DFT results

Crystal  Space group  Case  Theory  Remark  Result  experimental value
CrSBr  Pmmn, no. 59  -  vdW-DF-cx  -  volume 21 Å³/atom  -
Sn$_2$InKO$_6$  P4/mmm, no. 123  -  PBE+D3(BJ)  without LO-TO splitting  highest zone-center phonon frequency 779 cm-1  -
B2 AgSc  Pm$\bar{3}$m, no. 221  -  DFT-PBEsol  -  volume 19 Å³/atom  volume 19.86 Å³/atom (diffraction)
SnCdGe2N4  Cm  -  DFT-PBEsol  -  volume 13 Å³/atom  -
Ti$_2$PbSrO$_6$  Pmm2, no. 25  -  DFT-PBEsol  -  lattice constant a 3.892 Å; lattice constant b 7.797 Å; lattice constant c 3.995 Å; density 6.663 g/cm³; mean distance to the nearest neighbour 2.028 Å; shortest distance from Pb to its first shell of neighbours 2.522 Å  -
Co$_7$Mo$_3$Nb$_2$W  R3m, no. 160  -  DFT-PBEsol  -  volume 13 Å³/atom  -
AuSbV$_2$O$_7$  C2, no. 5  +3% equibiaxial strain in (001)  DFT-PBEsol  -  energy relative to the unstrained cell 4.373 meV/atom; mean in-plane stress, positive in tension 1.780 GPa  -
SnCoCu$_2$Se$_4$  Fmm2, no. 42  3 GPa  DFT-PBEsol  -  longest distance from Sn to its first shell of neighbours 2.606 Å; change in volume -3.916 %  -
BiLi$_3$  P6$_3$/mmc, no. 194  -  PBEsol+D3  -  calculated band gap 0.3 eV  BiLi3 (Fm-3m): band gap 0.7 eV (thermal gap)
rock-salt SnP  Fm-3m  -4.5% uniaxial strain along [001], other dimensions held  MACE-MPA-0 (machine-learned potential)  without LO-TO splitting  highest zone-center phonon frequency 228 cm-1  -
Ca2VSeO6  I4/m  -  PBE+U  -  formation energy -2.4 eV/atom  -
Al$_3$As$_2$Sb  Imm2, no. 44  -  HSE06@PBE  -  calculated band gap 1.7 eV  -
InAu2BiSb2  R3m  -  PET-OMat-S (machine-learned potential)  -  volume 27 Å³/atom  -
low quartz (SiO$_2$)  -  uniaxial strain ∥ [0001]: -2.4%  DFT-PBE  -  volume 13 Å³/atom  unstrained SiO2 (P3221): volume 12.54 Å³/atom (diffraction)
AlGaSb$_2$  Cm, no. 8  +2.25% shear, axes [100] and [010]  PET-MAD-S 1.6 (machine-learned potential)  -  energy relative to the unstrained cell 0.937 meV/atom; shear stress 0.468 GPa  -
SrHfO3  P4/mbm  +0.75% uniaxial strain along [110]  DFT-PBEsol  -  energy relative to the unstrained cell 0.576 meV/atom; uniaxial stress, positive in tension 2.071 GPa  -
InPtCe  P$\bar{6}$2m, no. 189  -  DFT-PBE  -  calculated band gap 0.0 eV  band gap 0 eV (a metal, no gap)
Heusler SnNi$_2$Cu  -  -  TPSS  -  density of states within about 0.2 eV of the Fermi level 0.556 states/eV per atom; mean Fermi velocity 6.138 10⁵ m/s  -
cubic perovskite ZnKF$_3$  Pm$\bar{3}$m, no. 221  uniaxial strain ∥ [001]: -1.6%  DFT-HSE06  -  calculated smallest direct gap 7.426 eV  -
Ti$_2$ZrN$_3$  P$\bar{3}$m1, no. 164  7.5 GPa  DFT-r2SCAN  -  lowest optical phonon at the zone centre (negative if imaginary) 175.4 cm⁻¹  -
MgCdSe$_2$  P3m1, no. 156  -  r2SCAN+SOC  -  calculated smallest direct gap 1.852 eV  -
Cd$_5$Hg$_2$S$_6$Te  R3m, no. 160  -  DFT-PBEsol  -  formation energy -0.4 eV/atom  -
CuP$_2$SbSe$_6$  P$\bar{3}$1c, no. 163  +1.6% biaxial strain parallel to (11$\bar{2}$0), zero out-of-plane strain  PBE+D3(BJ)  doubtful  hole mass (harmonic mean over directions) 0.475 m_e  -
Ti$_3$HfSi$_4$  Pmmm, no. 47  -  DFT-PBEsol  -  formation energy -0.6 eV/atom  -